{"formula": "B3Ba6S12Sb", "sg": "P21/c", "case": "using the r2SCAN-rVV10 relaxed structure", "xc": "PBE0", "theoretical least direct gap [eV]": 4.09}
{"formula": "Ga2MgS4", "sg": "C2/c", "xc": "HSEsol", "remark": "of the electrons alone, at long wavelengths", "refractive index": 2.26, "birefringence": 0.0697}
{"formula": "wurtzite AlN", "xc": "r²SCAN", "static permittivity": 8, "expt.": "static permittivity 8.8 (wurtzite)"}
{"formula": "Sr2CuO2Cl2", "sg": "I4/mmm", "xc": "PBE0", "remark": "of the electrons alone, at long wavelengths", "refractive index": 1.92, "birefringence": 0.139}
{"formula": "B2CeCo3", "sg": "P6/mmm", "xc": "PBE0", "spin moment of Ce [μB]": 1.04, "spin moment of Co [μB]": 1.44}
{"formula": "ulexite (NaCaB5O6(OH)6·5H2O)", "xc": "GGA-PBE", "elastic constant C33 [GPa]": 59.4, "elastic constant C44 [GPa]": 15.2, "elastic constant C66 [GPa]": 11.1}
{"formula": "CuGd2O4", "sg": "I4/mmm", "xc": "PBE+D3", "volume [Å³/atom]": 13, "expt.": "volume 12.85 Å³/atom (diffraction)"}
{"formula": "gamma-CsI3Pb", "sg": "Pnma", "xc": "r2SCAN+D3", "volume [Å³/atom]": 47, "expt.": "volume 44.51 Å³/atom (295 K, diffraction)"}